Simulation summary

With r²SCAN, we obtain for LiNi(PO4)F [P-1] a total magnetic moment per atom of 0.00 μB/atom.

With r²SCAN, we obtain for Ba2MgN2 [Ibam] a total magnetic moment per atom of 0.00 μB/atom.

Calculations on Bi4CuCoO8 [P-1] with r2SCAN+U (remark: the magnetic order is undecided) yield a total magnetic moment per atom of 0.00 μB/atom.

With r²SCAN, we obtain for DyMnC2 [Amm2] an enthalpy of formation of -0.38 eV per atom.

Experimentally, Li2La2Ti3O10 (I4/mmm) has a band gap of 3.64 eV (powder). With r2SCAN+rVV10, we obtain for Li2La2Ti3O10 [I4/mmm] a computed energy band gap of 2.54 eV.

Calculations on bridgmanite (magnesium metasilicate) with HSE06 yield a total magnetic moment per atom of 0.00 μB/atom.

Measurements on La3Ni4P4O2 (I4/mmm) find a band gap of 0 eV (a metal, no gap). Calculations on La3Ni4P4O2 [I4/mmm] with PBEsol+DMFT at 600 K with a fixed double counting, paramagnetic yield a paramagnetic DMFT band gap of 0.0 eV, a DFT+DMFT mass enhancement factor of 1.2, a DMFT-calculated electronic heat capacity coefficient per f.u. of 12.1 mJ/(mol K²), a largest DMFT instantaneous local moment m_inst along the spin quantisation axis of 1.01 μB and a DMFT long-time local moment along one axis in the paramagnetic state, maximum over sites of 0.0 μB.

With r2SCAN+rVV10, we obtain for Cs4CuCl5 [Amm2] a volume per atom of 31.8 Å^3/atom.

With PBE0, we obtain for Tl2TiF6 [P-3m1] a computed lowest direct bandgap of 6.52 eV, a crystallographic density Dx of 6.12 g cm⁻³ and an energy relative to competing phases of -21 meV per atom.

Calculations on Cs2CdO2 [Pbcn] with HSE06 yield a computed lowest direct bandgap of 3.00 eV.

Calculations on Cs2KNiO3 [P21/m] with r²SCAN yield a computed energy band gap of 0.84 eV.

With r2SCAN+U, we obtain for NaBaCo2O4 [I-4] a total magnetic moment per atom of 0.12 μB/atom.

Calculations on UReB4 [Cmmm] with r²SCAN yield a crystallographic density Dx of 12.55 g cm⁻³, an energy relative to competing phases of -25 meV per atom and a total density of states (TDOS) at EF of 0.33 per eV per atom.

Calculations on P4O8 [C2/c] with r2SCAN+rVV10 yield an enthalpy of formation of -1.95 eV per atom.

With PBE, we obtain for GdAl3O6 [P63/m] a volume per atom of 10.7 Å^3/atom.

Calculations on TlScTe2 [R-3m] with r2SCAN+rVV10 yield an enthalpy of formation of -1.08 eV per atom.

Calculations on NiMn2VO6 [P1] with r2SCAN+rVV10 yield a volume per atom of 9.7 Å^3/atom.

With r2SCAN+rVV10, we obtain for KSrCl3 [Pnma] a crystallographic density Dx of 2.51 g cm⁻³, an energy relative to competing phases of 40 meV per atom and a cohesive energy of 4.01 eV per atom.

With PBE, we obtain for Ruddlesden-Popper Sr2HfO4 [I4/mmm] a total magnetic moment per atom of 0.00 μB/atom.

With r2SCAN+rVV10, we obtain for chlorine difluoride [P-1] a computed lowest direct bandgap of 2.16 eV.

Calculations on CrAl [Pm-3m] with r²SCAN yield a site magnetic moment (max.) of 3.30 μB, a spontaneous magnetization of 0.00 T, an absolute value of the spin polarization at EF of 0.0 % and a ferromagnetic stabilization energy relative to the lowest competing magnetic order of -177 meV per magnetic atom.

With Slack's formula on PBEsol's elastic constants, we obtain for SrZrGeO5 [C2/c] a phonon thermal conductivity at T = 300 K (Slack model) of 3.0 W/m-K.

With r²SCAN, we obtain for Ba2SnB2S6 [P-3] an enthalpy of formation of -1.18 eV per atom.

Calculations on LiMnO(SO4) [Cc] with r²SCAN yield a crystallographic density Dx of 3.27 g cm⁻³, an energy relative to competing phases of 63 meV per atom and a cohesive energy of 4.60 eV per atom.

Calculations on BaMnFe4O8 [P-62m] with r2SCAN+U yield a computed lowest direct bandgap of 2.88 eV.

Calculations on Fr9Mn2O2F9 [Cmcm] with r2SCAN+U yield a volume per atom of 25.6 Å^3/atom.

Measurements on PbI2 (R-3m) find a volume of 41.84 Å³/atom (diffraction). Calculations on lead iodide [Cmmm] with PBE yield a volume per atom of 48.3 Å^3/atom.

Experiment gives Rb2Te3 (Pnma) a volume of 40.83 Å³/atom (diffraction). Calculations on Rb2Te3 [Pmmn] with r²SCAN yield a volume per atom of 40.8 Å^3/atom.

Calculations on B14Se5 [Cm] with HSE06 yield a computed lowest direct bandgap of 3.11 eV.

Calculations on Cu2CoGeS4 [I-42m] with PBE yield an enthalpy of formation of -0.32 eV per atom.

With r²SCAN, we obtain for LiHg2O2 [C2/m] a crystallographic density Dx of 8.48 g cm⁻³, an energy relative to competing phases of 36 meV per atom and a cohesive energy of 2.50 eV per atom.

Calculations on BaMg2Sb2 [P-3m1] with r²SCAN yield an enthalpy of formation of -0.97 eV per atom.